Computed values

GaLuO3 (#155)
functional: HSE06+BSE
n at 589 nm including e–h interaction: 2.107

O8Pb5Sn (#2)
functional: DFT (r2SCAN)
remark: doubtful: it includes the strain energy of another functional's geometry
ΔH_mix relative to Sn3O4 (P21/c) and Pb3O4 (P21/c): -106.9 meV/atom

HfN2SeZr (#12)
functional: hybrid DFT (HSE06)
density: 8.308 g cm⁻³
⟨dNN⟩: 2.286 Å
a-axis length: 14.67 Å
unit-cell parameter b: 3.622 Å
length of lattice vector c: 6.270 Å
interaxial angle β in the conventional cell: 115.3 deg

CdCl2F2Rb2 (#139)
functional: DFT (r2SCAN)
average volume per atom: 23.7 A^3/atom

Al3InP2Sb2 (#8)
functional: r²SCAN+SOC
harmonic mean of the directional hole effective masses: 0.221 m0

MgZn4S3Te2 (Imm2), +2% uniaxial strain along [100]
functional: hybrid DFT (HSE06)
calculated smallest valence-to-conduction band gap at the same k-point: 2.156 eV

Cd3LuY2 (#164)
functional: DFT-PBEsol
average volume per atom: 24.6 A^3/atom

AgCa3Mg2 (#123), constrained to the Ca3AgIn2 lattice
functional: HSEsol
DOS within ~0.2 eV of EF: 0.664 states/eV per atom

IrTi (#51)
functional: DFT (r2SCAN)
average volume per atom: 15.1 A^3/atom
experiment: IrTi (P4/mmm): volume 15.21 Å³/atom (diffraction)

CaCuSr2 (#99)
functional: MS-B86bl
remark: doubtful
DOS within ~0.2 eV of EF: 0.988 states/eV per atom
mean carrier speed at the Fermi energy: 3.150 10⁵ m/s

GaN4Sc2Y (#6)
functional: QSGW
calculated smallest valence-to-conduction band gap at the same k-point: 3.236 eV

CHf2N3Zr2 (#123), constrained to the Hf2Nb2CN3 lattice
functional: DFT-PBEsol
ρ(300 K): 10.0 micro-ohm cm

GeSi7 (#160)
functional: optB86b-vdW
calculated smallest valence-to-conduction band gap at the same k-point: 1.324 eV

InAl4P5 (R3m), at 3 GPa
functional: DFT (r2SCAN)
average volume per atom: 20.8 A^3/atom

antimony(III) phosphate (#63)
functional: DD-r²SCANH
calculated E_gap: 6.28 eV

Cs3RbTe2 (#115), (001) in-plane biaxial strain of +1.5%
functional: DFT (r2SCAN)
lowest optical phonon frequency at Γ (imaginary shown as negative): 36.92 1/cm
direction-averaged optical dielectric constant: 3.257
mean long-wavelength refractive index: 1.805
optical anisotropy Δn (ne − no): -0.005